We ran LDA on HfSnSe2Te2 (#6) (-2.4% equibiaxial strain in (100)) and found that its calculated bandgap energy is 0.00 eV. When TaCuAl (#65) is calculated with MACE-MPA-0 (machine-learned potential), the VRH shear modulus G is 56.54 GPa, the polycrystalline Young's modulus (Hill) is 150.4 GPa, the Poisson's ratio (Hill) is 0.330, the isotropic aggregate V_P is 4.708 km s⁻¹, the transverse acoustic velocity v_T in polycrystalline form is 2.372 km s⁻¹ and the Debye temperature Θ_D from the average sound velocity is 321.4 K. We ran PBE on 6H-silicon carbide (#186) (+1% equibiaxial strain in (10-10)) and found that its lattice parameter c is 15.33 Å, its mass density is 3.122 g cm⁻³, its average distance from each atom to its closest neighbor is 1.898 Å, its minimum first-shell coordination distance d_min of C is 1.897 Å, its largest C–ligand distance in the first coordination shell is 1.919 Å and its strain along the (10-10) plane normal is -0.314 %. Experimentally, unstrained SiC (6H, P63mc) has a = 3.081, c = 15.092 Å. Experimentally, unstrained SiC (α (6H), P63mc) has a density of 3.2 g/cm³. We ran PBE on zirconium germanate (#115) (remark: doubtful) and found that its directional harmonic mean hole mass ⟨1/m_h*⟩⁻¹ is 1.623 m0. We ran SevenNet-0 (machine-learned potential) on TiRh (P4/mmm) (+2.4% biaxial strain in the (001) plane) and found that its mean atomic volume is 15.1 A^3/atom. As measured, unstrained TiRh (P4/mmm) has a volume of 14.95 Å³/atom (diffraction). We ran MACE-MPA-0 (machine-learned potential) on rock-salt zinc sulphide and found that its ΔE relative to P63mc is 310.6 meV/atom. When WReS4 (P-6m2) (at 1 GPa) is calculated with PBE, the net magnetization is 0.10 μB/atom. We ran SevenNet-l3i5 (machine-learned potential) on Y6PbSn (#123) and found that its frequency of the lowest Γ-point optical mode (negative values denote imaginary frequencies) is 54.69 cm-1. When a free-standing 2D crystal of Ti3SnS8 is calculated with r2SCAN, the ionization potential is 6.30 eV. When HfZrNbN3 (#156) is calculated with PBE, the near-Fermi-level density of states (DOS, window half-width ≈ 0.4 eV) is 0.383 states/eV per atom, the VRH shear modulus G is 153.3 GPa, the polycrystalline Young's modulus (Hill) is 386.6 GPa, the C11 is 462.1 GPa, the C12 is 150.1 GPa and the C13 is 194.3 GPa. We ran r2SCAN on TlYS2 (#166) and found that its electron effective mass m* is 1.02 m0. When a free-standing 2D crystal of niobium diselenide (fixed MoSe2 cell) is calculated with revPBE, the vacuum work function is 5.29 eV.